DFT results

Pb4Zn2Se3Te3 (Cm, no. 8)
functional: AM05
harmonic average of the effective mass of holes over crystal directions: 0.280 mₑ

paramontroseite VO2 (Pnma), -2.4% biaxial strain in the (010) plane
functional: HSE12s
remark: doubtful
calculated VBM–CBM gap: 2.00 eV
expt.: unstrained VO2 (phase not stated): band gap 0.61 eV (semiconducting phase, from analysis of transport data, electrical measurements)

Sn4GeSi3 (R3m, no. 160)
functional: optB88-vdW
heat of formation: 0.19 eV atom⁻¹

TaPtSe3Te (Cm), -1.2% biaxial strain in the (100) plane
functional: r2SCAN+D3(BJ)
lattice constant a: 14.12 angstrom
cell length b: 3.596 angstrom
lattice parameter c: 6.079 angstrom
crystallographic density D_x: 8.811 g cm⁻³
mean nearest-neighbour (NN) spacing: 2.540 angstrom
minimum distance from Ta to its nearest neighbors: 2.449 angstrom

kotulskite (PdTe) (P63/mmc), -2.25% uniaxial strain along [0001], other dimensions held
functional: PET-OMat-S (machine-learned potential)
remark: without LO-TO splitting
top zone-centre optical mode: 195 cm^-1

Al4SiC4 (P63mc), +0.75% uniaxial strain along [11-20]
functional: TASK
calculated E_g^dir: 2.473 eV
expt.: unstrained Al4SiC4 (hexagonal wurtzite-type Al4SiC4, P63mc): smallest direct gap 3.2 eV (phase modulated spectroscopic ellipsometry)

MgCa3O4 (Pmmm, no. 47)
functional: DFT (LDA)
calculated VBM–CBM gap: 3.74 eV

Au2AgIn2Sn (P-4m2, no. 115)
functional: LAK
remark: doubtful: it includes the strain energy of another functional's geometry
heat of formation: -0.09 eV atom⁻¹

TiAg (Pmma, no. 51)
functional: DFT-HSE06
calculated VBM–CBM gap: 0.00 eV

CdMg4SSe4 (Imm2, no. 44)
functional: DFT-PBEsol
crystallographic density D_x: 3.593 g cm⁻³
mean nearest-neighbour (NN) spacing: 2.543 angstrom
lattice constant a: 4.192 angstrom
cell length b: 4.193 angstrom
lattice parameter c: 29.32 angstrom
mean distance between the magnesium site and the 4 closest atoms: 2.543 angstrom

RbKP2F8 (C2)
functional: PET-MAD-S 1.6 (machine-learned potential)
heat of formation: -2.66 eV atom⁻¹

LaRh2B2C (I4/mmm, no. 139)
functional: DFT-HSE06
electronic DOS in a window of about ±0.2 eV centered on the Fermi energy: 0.245 states/eV per atom

ZnSiN2 (R3m, no. 160), -1% biaxial strain in the (10-10) plane
functional: PBEsol on HSE06 bands+SOC
electron mobility (directional average, 300 K): 485.8 cm²/(V s)
average in-plane electron mobility at 300 K (strain plane): 428.4 cm²/(V s)
cross-plane electron mobility (normal to the strained plane, 300 K): 600.6 cm²/(V s)
one-third of the trace of the hole mobility tensor at 300 K: 73.86 cm²/(V s)
average hole mobility in the strained plane at 300 K: 85.03 cm²/(V s)
μ_p normal to the strained plane at 300 K: 51.51 cm²/(V s)

Na2CsNbO4 (I-42m, no. 121), -3% biaxial strain in the (001) plane
functional: PET-OMAD-S (machine-learned potential)
elastic strain energy: 8.146 meV atom⁻¹
mean biaxial stress (tension positive): -2.325 GPa

cubic antiperovskite Ca3GeO (Pm-3m)
functional: DFT-PBEsol
volume: 20.5 Å^3/atom
expt.: volume 21.14 Å³/atom (diffraction)

NaH2N (C2, no. 5)
functional: RPA@r2SCAN
remark: doubtful: it includes the strain energy of another functional's geometry
heat of formation: -0.34 eV atom⁻¹
expt.: NaH2N (Fddd): formation enthalpy -28.4 kcal/mol (298 K)